Crystal; Space group; Case; Functional; Volume [Å³/atom]; experiment
Al5InAs6; P-31m; -; PBEsol; 19; -
Pt2Mo-type VNi₂; -; [001] axis strained uniaxially by +2%; r2SCAN+rVV10; 11; unstrained VNi2 (Immm): volume = 11.57 Å³/atom (diffraction)
Y₂O; No. 70; -; MACE-MPA-0 (machine-learned potential); 20; -
PdAlO₂; No. 166; -; HSE06; 10; -